CuFMgO₄S (P-1) by derived from HSE06, and from the study of self-trapping (r2SCAN, with the carrier's self-interaction removed), with any spin-orbit correction => calculated conduction band minimum relative to the small hole polaron level, with any spin-orbit correction to Eg 1.44 eV
Ba₂NiO₄ (I4/mmm) by r²SCAN => formation energy per atom -2.1 eV atom⁻¹
B₂Cu₂O₅ (P-1) by r2SCAN+U+rVV10 => ρ_calc 4.29 g/cc, energy relative to the most stable decomposition products 87 meV/atom
AsC₃Hf₂Ta₂ (P6₃/mmc) by GGA-PBEsol => net magnetization 0.0 μB per atom
Ta3Ru4Cu2 (I4/mmm) by r²SCAN => ρ_calc 13.51 g/cc, energy relative to the most stable decomposition products 61 meV/atom, atomization energy per atom 6.55 eV atom⁻¹, total DOS at the Fermi energy 0.63 per eV per atom
F₂Li₂Mg₃N₅O₃Ti₅ (P4/mmm) by r2SCAN+rVV10 => volume per atom 9 Å³/atom
orthorhombic SiAs2 (Pbam) by r²SCAN => formation energy per atom -0.1 eV atom⁻¹; vs experiment: formation enthalpy -11.1 kJ/mol (298 K, direct synthesis drop calorimetry)
Ba₁₆Hf₈S₃₅ (C2) by r2SCAN+rVV10 => ρ_calc 4.93 g/cc, energy relative to the most stable decomposition products 27 meV/atom, atomization energy per atom 5.46 eV atom⁻¹
As₅O₁₂Sc₃ (I-43m) by r²SCAN => formation energy per atom -2.2 eV atom⁻¹
Al₄CuNa₂Si₂ (I4/mmm) by r²SCAN => calculated bandgap energy 0.0 eV
Cu₃PSe₄ (I-42m) by the study of doping limits (r2SCAN, against HSE06's band edges) => lowest Fermi level attainable by p-type doping, referenced to the VBM -1.00 eV, n-type doping limit (E_CBM − EF) 0.50 eV
CuN₃Si₂ (Cmc2₁), neutral N vacancy (VN), N-rich by r²SCAN => formation energy 3.6 eV
HI₂Na₃ (C2/c) by r2SCAN+rVV10 => formation energy per atom -1.1 eV atom⁻¹
Cu₂HgS₃SeSi (Cm) by DD-r2SCANH with spin-orbit coupling => calculated bandgap energy 1.3 eV
K15Sc7Ir8O30 (C2/m) by HSE => bandgap calculated with spin–orbit coupling (SOC) 3.46 eV, ρ_calc 6.12 g/cc, energy relative to the most stable decomposition products 0 meV/atom
Sc4TeS4 (I4/m) by r²SCAN => volume per atom 21 Å³/atom